DFT results

[SevenNet-l3i5 (machine-learned potential)] NiCu4Al2 (R-3m): volume = 13 Å³/atom
[PBEsol] C15 UAl2, +1% uniaxial strain along [001]: volume = 19 Å³/atom
[PET-MAD-S 1.6 (machine-learned potential)] SrLaAgZn (Pm), Pm order with 75% unlike pairs: volume = 29 Å³/atom
[N12] TaW2Pb (Ama2): volume = 18 Å³/atom
[PET-MAD-S 1.6 (machine-learned potential)] SnC (R3m): volume = 16 Å³/atom
[HSE06+D3] C4H6N6O3 (C2/c), -1.2% biaxial strain in the (001) plane: volume = 10 Å³/atom; vs expt.: unstrained C4H6N6O3 (C2/c): volume = 9.76 Å³/atom (100 K, diffraction)
[PBEsol] Li2CdSiS2Se2 (Fmm2): volume = 22 Å³/atom
[PBEsol] SrPt2O6 (P-31m): volume = 14 Å³/atom
[PET-OMat-S (machine-learned potential)] Li3Tl (Fm-3m): volume = 19 Å³/atom; vs expt.: volume = 18.55 Å³/atom (diffraction)
[HSE06] MoN (P63/mmc), +2.4% uniaxial strain along [1-100]: volume = 10 Å³/atom; vs expt.: unstrained MoN (P63mc): volume = 10.01 Å³/atom (diffraction)
[HSE06] AuHgGa2 (Cmcm): volume = 20 Å³/atom
[HSE06] Cs4CdSc2Cl12 (R-3m): volume = 31 Å³/atom
[r2SCAN] Os4Au5 (I4/mmm): volume = 16 Å³/atom
[PBEsol] ScTlS2 (R-3m): volume = 22 Å³/atom
[vdW-DF-C09] Li4RhAg3 (R-3m): volume = 14 Å³/atom
[PBEsol] In2GaScN4 (Amm2): volume = 14 Å³/atom
[PBEsol] Hf4Zr2InBi2 (Amm2): volume = 22 Å³/atom
[PBEsol] Sc4RhAu2Ga (R-3m), at 4.5 GPa: volume = 17 Å³/atom
[MACE-MPA-0 (machine-learned potential)] Sc3O4Br (P4/mmm): volume = 15 Å³/atom
[r2SCAN] MgAg5Al4 (P4/mmm) (remark: doubtful: it relaxed to a cell whose proportions differ from the given one's by over 8%): volume = 17 Å³/atom
[r2SCAN-L] VCo (P4/nmm): volume = 12 Å³/atom
[MACE-MPA-0 (machine-learned potential)] In2Ga3P4As (Cm), -1% uniaxial strain along [100]: volume = 24 Å³/atom
[PET-OMat-S (machine-learned potential)] Hf2Ni6B (Fm-3m): volume = 12 Å³/atom
[MACE-MPA-0 (machine-learned potential)] K2TaNbO6 (Imm2): volume = 13 Å³/atom
[PET-OMat-S (machine-learned potential)] Hf2CoNiSi2Ge2 (Pm), Pm order with 75% unlike pairs: volume = 15 Å³/atom
[MACE-MPA-0 (machine-learned potential)] In4GaSb2As3 (Cm), -0.5% biaxial strain in the (100) plane: volume = 31 Å³/atom
[PBEsol] IrMn7 (Fm-3m), +0.5% uniaxial strain along [001]: volume = 11 Å³/atom
[r2SCAN+D3(BJ)] 4Hb-TaS2 (P63/mmc): volume = 19 Å³/atom; vs expt.: TaS2 (Fmm2): volume = 35.06 Å³/atom (diffraction)
[PET-OMat-S (machine-learned potential)] Mn2Co3Al (Cmmm), +0.5% uniaxial strain along [001]: volume = 12 Å³/atom
[PBEsol] Ir2Co (C2/m): volume = 13 Å³/atom
[PBEsol] Tl3CdBi (P21/m): volume = 28 Å³/atom
[r2SCAN] Hf2SSeTe2 (Pmm2): volume = 29 Å³/atom